Computed values

formula & symmetry & case & functional & remark & result & measured \\
\hline
AgSn2 & Fm-3m & - & PBEsol & - & volume per atom 24.8 Å³ per atom & - \\
tungsten mononitride & P-6m2 & on the lattice of NbN & LDA & - & average DOS within approximately ±0.2 eV of the Fermi level 0.503 states/eV per atom; Fermi velocity averaged over the Fermi surface 7.001 10⁵ m/s & - \\
ordered Hf0.25Ti0.75O2 & Immm & +2% uniaxial strain along [010], other dimensions held & PBE & - & calculated bandgap 1.98 eV & - \\
lead zirconium niobium oxide Pb2ZrNbO6 & P4mm & +1.2% biaxial strain in the (001) plane & PBEsol & - & volume per atom 14.1 Å³ per atom & - \\
ordered Ge0.5Si0.5N & P3m1 & - & MACE-MPA-0+D3(BJ) (machine-learned potential) & - & formation energy -0.55 eV atom⁻¹ & - \\
CuAu-ordered Ga0.5Al0.5As & P-4m2 & - & WC & - & volume per atom 22.9 Å³ per atom & - \\
intermetallic RuNi2Cd & Fm-3m & - & PBE & - & magnetic moment 0.60 μB/atom & - \\
D03 Fe3Ga & Fm-3m & on the lattice of Fe3Si & r2SCAN & without LO-TO splitting & maximum zone-center phonon frequency (no LO-TO splitting) 329 cm^-1 & - \\
Mo2W2S7Se & - & atomically thin sheet, +0.5% biaxial strain in its plane & PBE & - & ΔE vs. the undeformed cell 0.600 meV atom⁻¹; avg. in-plane σ2D (tension > 0) 0.809 N/m & - \\
NbYN2Br2 & - & atomically thin sheet & TPSS & doubtful & ionization potential (IP) 6.75 eV & - \\
LiSbF2Br2 & Pmn21 & - & LDA & - & effective mass of electrons 1.05 m₀ & - \\
thorium technetium silicide ThTc2Si2 & I4/mmm & +1.6% biaxial strain in the (001) plane & PBEsol & without LO-TO splitting & maximum zone-center phonon frequency (no LO-TO splitting) 387 cm^-1 & - \\
YV4Ag3O12 & C2/m & - & PBE+U & - & maximum spin magnetic moment on a single atom 1.010 μ_B & - \\
lead titanium tantalum oxide Pb2TiTaO6 & P4/mmm & +0.8% uniaxial strain along [110] & LDA & doubtful & maximum spin magnetic moment on a single atom 0.000 μ_B & - \\
ordered NiGe0.5Si0.5 & Pmc21 & +3% biaxial strain in the (001) plane, other dimensions held & PBE & - & density of states at the Fermi energy 0.316 states/eV per atom & - \\
LiNbCl6 & R-3 & -2.4% uniaxial strain along [0001] & LDA & - & hole effective mass (harmonic mean over directions) 0.854 m₀ & - \\
ordered Ga0.5Al0.5N & R3m & R3m order with 50% unlike pairs & r2SCAN & - & volume per atom 10.9 Å³ per atom & - \\
zinc-blende aluminum antimonide & - & - & PW91 & - & volume per atom 30.5 Å³ per atom & volume 28.86 Å³/atom (diffraction) \\
Pd7Ge2Si2 & P3m1 & - & SevenNet-l3i5 (machine-learned potential) & without LO-TO splitting & maximum zone-center phonon frequency (no LO-TO splitting) 324 cm^-1 & - \\
intermetallic PdNiSn2 & Pmc21 & +1.5% uniaxial strain along [010] & PET-OMat-S (machine-learned potential) & - & ΔE vs. the undeformed cell 0.577 meV atom⁻¹; tension-positive uniaxial stress 0.644 GPa & - \\
TaCrC2 & R-3m & - & rSCAN & - & average DOS within approximately ±0.2 eV of the Fermi level 0.355 states/eV per atom; Fermi velocity averaged over the Fermi surface 5.088 10⁵ m/s; spin polarization near the Fermi level 29.84 %; maximum spin magnetic moment on a single atom 2.332 μ_B & - \\
intermetallic Sc4IrPtGa2 & R-3m & -1.6% biaxial strain in the (0001) plane & PET-OMat-S (machine-learned potential) & - & volume per atom 17.9 Å³ per atom & - \\
strontium zirconium tin carbide Sr3Zr3Sn2C2 & P-4m2 & - & PBEsol & - & lattice parameter a 4.827 Å; c 9.746 Å; mass density 5.835 g/cm3; mean nearest-neighbour distance 2.555 Å & - \\
A-type Pr2O3 & P-3m1 & -4.5% uniaxial strain along [1-100] & PBE & - & lattice parameter a 3.733 Å; c 6.107 Å; mass density 7.175 g/cm3; mean nearest-neighbour distance 2.326 Å; smallest first-neighbour distance of praseodymium 2.289 Å; longest Pr bond length in the first coordination shell 2.756 Å & unstrained Pr2O3 (P-3m1): a = 3.85, c = 6 Å (powder X-ray diffraction); unstrained Pr2O3 (hexagonal, P-3m1): density 7.07 g/cm³ (printed as relative density) \\
YScSi2O7 & C2 & +3.6% shear strain between [010] and [100] & GW (G0W0@PBE) & - & calculated minimum direct band gap 7.596 eV & - \\
calcium copper nickel oxide Ca2CuNiO6 & P4/mmm & - & BLYP & doubtful & maximum spin magnetic moment on a single atom 0.288 μ_B & - \\
intermetallic Ru4Cu3Al3 & C2/m & +3% biaxial strain in the (001) plane & PET-OMAD-S (machine-learned potential) & - & ΔE vs. the undeformed cell 10.78 meV atom⁻¹; average in-plane stress (tensile positive) 4.648 GPa & - \\
Hf2Zr2S3Se5 & - & sheet & PBE & - & CBM depth below vacuum 5.13 eV & - \\
InGaO3 & R32 & R3 order with 75% unlike pairs & SevenNet-l3i5+D3(BJ) (machine-learned potential) & - & volume per atom 11.5 Å³ per atom & InGaO3 (P63/mmc): volume 11.42 Å³/atom (diffraction) \\
intermetallic SrCaCd4Bi4 & P2/m & -3% biaxial strain in the (001) plane & PET-MAD-S 1.6 (machine-learned potential) & - & volume per atom 30.7 Å³ per atom & - \\
disilicon dinitride oxide & Cmc21 & +3% biaxial strain in the (010) plane & PBE & - & lattice parameter a 9.235 Å; lattice parameter b 5.466 Å; c 5.045 Å; mass density 2.613 g/cm3; mean nearest-neighbour distance 1.697 Å; smallest first-neighbour distance of oxygen 1.658 Å & Si2N2O (Cmc21): a = 8.872, b = 5.492, c = 4.849 Å (diffraction, on the paper's own axes); unstrained Si2N2O (orthorhombic, Cmc21): density 2.81 g/cm³ (theoretical (full) density) \\
3R-WS2 & R3m & -1.6% uniaxial strain along [11-20] & GFN1-xTB (tight binding) & - & ΔE vs. the undeformed cell 2.791 meV atom⁻¹; tension-positive uniaxial stress -3.369 GPa & - \\